Computed values

[LDA] CdZnS2 [P3m1], +4.5% biaxial strain in the (11-20) plane: directionally averaged hole effective mass (harmonic mean) = 0.396 m_e, strain energy Es = 31.40 meV atom⁻¹, half-trace of the in-plane stress tensor (compression negative) = 5.172 GPa
[PBEsol] GeSi2N4 [R3m]: ε(0) = 13
[r2SCAN] PdAuSn₈ [C222, orthorhombic]: calculated band gap Eg = 0.0 eV
[PBE+D3(BJ)] PbCl2-type BaCl₂: elastic-constant Debye temperature TD = 193.6 K
[LDA] PbHfO₃ [P4mm, tetragonal]: mean atomic volume = 14 A^3/atom; vs lab value: PbHfO3 (Pbam): volume 14.12 Å³/atom (diffraction)
[PBEsol] Au₃CuSn₄ [C2/m, monoclinic], -1% (001) biaxial strain: mean atomic volume = 21 A^3/atom
[PET-OMat-S (machine-learned potential)] HgBe₃S₃Se [P3m1, trigonal]: B0 = 72 GPa
[PET-OMat-S (machine-learned potential)] In₆N₂As₃Sb [P3m1, trigonal], under uniaxial strain of -1% in the [112̄0] direction: mean atomic volume = 26 A^3/atom
[PET-OMAD-S (machine-learned potential)] GeW2 [I4/mmm]: B0 = 253 GPa
[PW91] HfTa₄N₅ [I4/mmm, tetragonal], external pressure of 3 GPa: D(E) averaged from about 0.2 eV below to about 0.2 eV above EF = 0.330 states/eV per atom
[r2SCAN] rock-salt SnP: B0 = 82 GPa
[PET-MAD-S 1.6 (machine-learned potential)] HfTiO₄ [Pmmm, orthorhombic], +1% (001) biaxial strain: mean atomic volume = 12 A^3/atom
[RPBE] WS3 [Pm-3m] (remark: doubtful: it includes the strain energy of another functional's geometry): ΔE relative to P6/mmm = 42.35 meV atom⁻¹
[r2SCAN] NiTe [P6₃/mmc, hexagonal], in the PdTe lattice: magnetization M = 0.1 μB/atom
[r2SCAN] magnetite (Fe₃O₄) [Fd3̄m, cubic], external pressure of 6 GPa: magnetization M = 0.6 μB/atom; vs lab value: Fe3O4 (magnetite, Fd-3m) at ambient pressure: saturation moment per atom 0.586 μB (0 K)
[PBEsol] SnSiC₂ [P3m1, trigonal], under uniaxial strain of -3% in the [0001] direction: cell length a = 3.340 Å, lattice constant c = 15.92 Å, theoretical density = 5.534 g/cm3, mean NN distance = 1.961 Å, shortest center-to-vertex distance in the Sn coordination polyhedron = 2.081 Å, longest center-to-vertex distance in the Sn coordination polyhedron = 2.153 Å
[TPSS] Pd₂Ni₂GeSi₃ [Pm, monoclinic], (010) plane strained biaxially by +1.5%, remaining dimensions unchanged: D(E) averaged from about 0.2 eV below to about 0.2 eV above EF = 0.285 states/eV per atom
[PBE] CaTiO₃ [Pm3̄m, cubic], in the PbTiO₃ lattice: calculated band gap Eg = 1.9 eV; vs lab value: unstrained CaTiO3 (Pnma): band gap 3.5 eV (approximate value)
[revPBE] wurtzite SiGe [P6₃mc, hexagonal]: single-crystal elastic constant C33 = 172.0 GPa, single-crystal elastic constant C44 = 44.01 GPa
[EAM (force field)] PtNi₂ [P2/m, monoclinic], +0.5% (001) biaxial strain: mean atomic volume = 12 A^3/atom
[PBE] V₂W₃N₅ [P6̄m2, hexagonal], under uniaxial strain of +2.4% in the [0001] direction: mean atomic volume = 10 A^3/atom
[PET-MAD-S 1.6 (machine-learned potential)] GeSi₂O₆ [C2, monoclinic]: mean atomic volume = 13 A^3/atom
[SevenNet-l3i5 (machine-learned potential)] rhombohedral BaTiO₃, under uniaxial strain of -2.4% in the [11̄00] direction: strain energy Es = 2.890 meV atom⁻¹, uniaxial normal stress (compression negative) = -3.784 GPa
[PBEsol] CdZnTe₂ [R3m, rhombohedral]: theoretical density = 5.846 g/cm3, mean NN distance = 2.670 Å, cell length a = 4.421 Å, lattice constant c = 21.80 Å, d_min(Cd–any atom) = 2.764 Å